First-principles data

α-TiNBr in Pmmn was studied in HSE06+D3, where its volume per atom equals 17.5 A^3/atom. In experiments on it, the volume is 18.26 Å³/atom (diffraction). Cs3Ag2SnAs3 in P-62m was studied in r2SCAN+rVV10, where its net magnetic moment μ equals 0.00 μB/atom. Sr₃CaB₈O₁₆ in P2 was studied in r2SCAN, where its density ρ equals 3.20 g/cm^3, its E_compound − E_competing phases equals 13 meV per atom and its E_coh equals 6.57 eV per atom. Within r2SCAN, Ce2MgGe2 in P4/mbm is found to have a density ρ of 6.00 g/cm^3, an E_compound − E_competing phases of -27 meV per atom, an E_coh of 4.27 eV per atom and a DOS at EF of 0.48 per eV per atom. Within r2SCAN+rVV10, Cu₂PtCl₆ in C2/m is found to have a site magnetic moment (max.) of 0.57 Bohr magnetons, a magnetization of 0.00 T and an energy change from FM to the most stable non-FM ordering of -9 meV per magnetic atom. BaGa₂O₄ in P6₃22 was studied in the RPA on formation and cohesion (on PBEsol's orbitals), where its formation energy in the random phase approximation equals -2.42 eV per atom and its RPA atomization energy per atom equals 4.80 eV per atom. Within r2SCAN+rVV10, K₂Pt in Fm3̄m is found to have a density ρ of 4.35 g/cm^3 and an E_coh of 2.61 eV per atom. Within r2SCAN+rVV10, Cs₅AuSe₂ in P4/nmm is found to have a volume per atom of 45.7 A^3/atom. Within PBE+U, K2CuMnF6 in P4/mbm is found to have a density ρ of 3.47 g/cm^3. CsCuHg₂I₆ in P2₁ was studied in r2SCAN+rVV10, where its compression modulus equals 13 GPa. Within HSE06, Li₂Mg(CO₃)₂ in R3 (no spin) is found to have a calculated band gap Eg of 5.96 eV. Within HSE06, CsSrBi in Pnma is found to have a calculated min. direct gap of 1.50 eV.